| crystal | symmetry | functional | volume [Å³ per atom] | experiment |
|---|---|---|---|---|
| IrY2Ge2 | #12 | r²SCAN | 20.7 | - |
| AlAu2Pd5 | #139 | r²SCAN | 15.3 | - |
| Sn2Pd3Ca2 | #12 | r²SCAN | 21.9 | - |
| C9H18N4O5 | #4 | r2SCAN+rVV10 | 8.2 | - |
| Pd8SiBi2 | #12 | r²SCAN | 16.9 | - |
| SnMnF6 | #225 | r2SCAN+U | 16.9 | SnMnF6 (R-3): volume = 14.93 Å³/atom (diffraction) |
| MoO2(OH)2·H2O | #7 | r2SCAN+rVV10 | 9.8 | - |
| Bi2Sn6Sr | #12 | r2SCAN+rVV10 | 30.4 | - |
| Sn7Pd12Ba2 | #147 | r²SCAN | 20.5 | - |
| Ta2CoZn2O8 | #15 | r2SCAN+U | 11.2 | - |
| VFeRhIr | I-4m2 | r²SCAN | 13.4 | - |
| Sn3Sc7 | #71 | r²SCAN | 22.9 | - |